Computed values

A 2D slab of Sc2SeTe2 (in-plane uniaxial ε = +2.4%, ⊥ shortest lattice translation) was studied in GLLB-SC, where its hole effective mass mh* harmonically averaged over directions equals 0.234 m₀. Within DFT (PBE), HfWN [Cm] (under +2.25% shear between [100] and [001]) is found to have a density of states within about 0.2 eV of the Fermi energy of 0.335 states/eV per atom, an energy relative to the unstrained structure of 3.374 meV/atom and a tangential stress of 3.508 GPa. Within DFT (PBE), NaLi2CuMoSe4 [P-42m] (remark: not the ground state) is found to have a volumetric mass density of 3.672 g/cm³, an average nearest-neighbor distance of 2.538 Å, a lattice parameter a of 6.301 Å, a unit-cell parameter c of 5.835 Å and a ⟨d⟩ from the Mo site to its 4 NNs of 2.432 Å. InGa3B2P6 [P3m1] was studied in PET-OMAD-S (machine-learned potential), where its enthalpy of formation equals -0.10 eV atom⁻¹. Within DFT-LDA, InBNAs [R3m] is found to have a mean atomic volume of 14.5 Å3/atom. Within PET-OMat-S (machine-learned potential), TaNb2C3 [C2/m] is found to have a frequency of the lowest Γ-point optical mode (negative values denote imaginary frequencies) of 120.5 1/cm. Within r2SCAN meta-GGA, MgCd2ZnO4 [P3m1] is found to have a calculated band gap Eg of 0.53 eV. Within DFT (PBEsol), MnPtGa [P63/mmc] ([1-100] axis strained uniaxially by +0.5%) is found to have a net magnetization of 1.13 μ_B/atom. Experiment gives unstrained MnPtGa (Ni2In type, P63/mmc) a saturation moment per atom of 0.8767 μB (powder, 4 K, VSM magnetometry).